First-principles data

AgMoAsO6 in P-31c by r²SCAN => volume 12.4 A^3/atom
U$_2$CeK$_3$Te$_6$ in #12 by r2SCAN+rVV10 => volume 37.2 A^3/atom
Cs2Ni2Mo3O12 in P213 by r2SCAN+U => volume 16.5 A^3/atom
LaY2Al in P4/mmm by r²SCAN => volume 29.4 A^3/atom
La$_5$Si$_2$As in #140 by r²SCAN => volume 28.3 A^3/atom
In$_4$Mn$_3$Cl$_{10}$ in #139 by r2SCAN+U+rVV10 => volume 25.9 A^3/atom
Au$_2$AgKF$_8$ in #82 by r²SCAN => volume 15.1 A^3/atom
Ga$_3$Rh$_2$Y$_3$ in #63 by r²SCAN => volume 20.4 A^3/atom
Pu$_2$AgRb$_3$Se$_6$ in #12 by r2SCAN+rVV10 => volume 30.1 A^3/atom
Sc$_3$BC$_3$ in #123 by r²SCAN => volume 12.3 A^3/atom
Cs$_2$Cu(SO$_4$)$_2$·6H$_2$O in #14 by r²SCAN => volume 11.7 A^3/atom [experimental value: volume = 11.78 Å³/atom (293 K, diffraction)]
TaW in P21/m by r²SCAN => volume 16.8 A^3/atom